First-principles data

compound  space group  system  functional  remark  result  experiment
monoclinic WSeS  C2/m, no. 12  2D slab, 3 ML  PBE  -  ionization energy 5.0 eV  -
YNi2Ge2  I4/mmm  (100) surface, 6.1 Å film  LDA  doubtful: it includes the strain energy of another functional's geometry  surface energy 2.0 J/m2  -
1T-FeCl₂  P3̄m1, no. 164  -  rev-vdW-DF2  -  density of states within about 0.2 eV of the Fermi level 0.807 states/eV per atom; mean Fermi velocity 1.470 10⁵ m/s; spin polarisation near the Fermi level -100 %; largest spin moment on one atom 3.498 μB  FeCl2 (hexagonal, R-3m): ordered moment = 4.4 μB (for Fe, neutron diffraction)
HfZrTi2O8  I-4m2  (100) surface, 3.4 Å film  PBEsol  doubtful: it includes the strain energy of another functional's geometry  surface energy 0.9 J/m2  -
BaSi6N8  Imm2  S substituting for N (site 3 of 3), 1 in 16  PBE  doubtful  net spin moment of the cell 0.111 μB; largest spin moment on one atom 0.018 μB  -
trigonal Sc₂InN₃  P3̄m1, no. 164  (101̄0) surface plane, 5.6 Å thin film  r2SCAN  -  work function 2.9 eV  -
tetragonal Rh₂LiAuPb₈  P422, no. 89  -  r2SCAN  -  density of states within about 0.4 eV of the Fermi level 0.474 states/eV per atom  -
trigonal WMo₃STe₇  P3m1, no. 156  point defect Bi(Mo) (site 2 of 3), 11.1% Bi-doped  rev-vdW-DF2  -  calculated gap between filled and empty levels 0.000 eV  -
BeSO4  I-4  neutral Be interstitial, 30-atom cell  PBE0@PBE  -  calculated widest gap near the Fermi level 7.305 eV; calculated gap between filled and empty levels 7.305 eV  -
orthorhombic Ti₂WSi₆  C222, no. 21  -  LAK  doubtful: it includes the strain energy of another functional's geometry  formation energy -0.4 eV/atom  -
trigonal GaAlInH₉  P3m1, no. 156  -  r2SCAN  -  density of states within about 0.4 eV of the Fermi level 0.069 states/eV per atom  -
CuIn2PS2  I-4m2  (100) surface, 6.0 Å film  PBEsol  doubtful  work function 4.6 eV  -
monoclinic HfO₂  P2₁/c, no. 14  point defect N(O) (4-fold site), 12.5% N-doped  PBEsol  -  net spin moment of the cell 1 μB; largest spin moment on one atom 0.427 μB  -
dhcp Al  P63/mmc  B substituting for Al (site 2 of 2), 1 in 36  PBE  -  density of states within about 0.4 eV of the Fermi level 0.400 states/eV per atom  -
SrSi  Cmcm  -  PET-MAD-S 1.6 (machine-learned potential)  -  formation energy -0.6 eV/atom  formation enthalpy = -103.4 kJ/mol (powder, 298 K, Knudsen effusion mass spectrometry and weight loss)
orthorhombic LaNiZnSi  Cmmm, no. 65  -  PBE  -  bulk modulus 90 GPa  -
monoclinic In₂Al₃Sb₅  Cm, no. 8  point defect Pb(Al) (site 1 of 3), 1 of 9 replaced  TPSS  doubtful: it includes the strain energy of another functional's geometry  substitution energy 1.0 eV  -
beta-Si3N4  P63/m  (0001) surface, 7.3 Å film  PBE+D3(BJ)  doubtful: it includes the strain energy of another functional's geometry  surface energy 3.1 J/m2  Si3N4 (phase not stated): mean surface energy = 1.8 J/m² (clean powder)
monoclinic SnGeSb₂Te₅  Cm, no. 8  (010) surface plane, 12.2 Å thin film  HSE06  -  calculated band gap 1.0 eV  -
tetragonal HfSiO₄  I4₁/amd, no. 141  -  PBE0@PBE  -  calculated widest gap near the Fermi level 8.068 eV; calculated gap between filled and empty levels 8.068 eV  HfSiO4 (amorphous): band gap = 6.0 eV
MoSSe  P63mc  -  LDA  -  mean electron effective mass 0.53 m_e  -
epsilon-Ag₃Sn  -  (100) surface plane, 4.8 Å thin film  PBEsol  doubtful  work function 4.5 eV  -
hexagonal Ba₂Ag₂PBi  P6̄m2, no. 187  -  r2SCAN+D3(BJ)  doubtful  density of states within about 0.2 eV of the Fermi level 0.039 states/eV per atom  -
Sr2HfSnO6  I4/m  (100) surface, 8.7 Å film  HSE06  -  calculated band gap 4.0 eV  -
rhombohedral InGaZnO₄  R3m, no. 160  (112̄0) surface plane, 8.4 Å thin film  PBE  -  mean distance to the nearest neighbour 1.968 Å; distance between the film's outermost nuclei 6.913 Å; shortest distance between two atoms 1.870 Å  -
Cd2ZnS2Se  Imm2  (010) surface, 6.1 Å film  PET-OMAD-S (machine-learned potential)  -  surface energy 0.5 J/m2  -
ZrTaC2  P4/mmm  Mo substituting for Ta, under -1.6% of biaxial strain in the (001) plane, 1 in 8  LDA  doubtful: it includes the strain energy of another functional's geometry  substitution energy 1.6 eV  -
cubic LiZnSb  -  -  PBEsol  -  bulk modulus 47 GPa  -
monoclinic In₃Ga₄AlP₈  Pm, no. 6  point defect Vac(P)⁰ (site 8 of 8), relative to the pure elements, supercell of 32 atoms  PBE  -  formation energy 2.7 eV  -
monoclinic Sc₃In₂GaN₆  P2/m, no. 10  -  PBEsol  -  mean distance from In to its 6 nearest neighbours 2.273 Å; mean distance from Ga to its 6 nearest neighbours 2.220 Å  -
Au  Fm-3m  (111) surface, 14.2 Å film  rSCAN  -  density of states within about 0.2 eV of the Fermi level 0.270 states/eV per atom  -
pyrite-type PdAs₂  -  point defect Pdᵢ⁰, periodic cell with 24 atoms  r2SCAN  -  density of states within about 0.4 eV of the Fermi level 0.322 states/eV per atom  -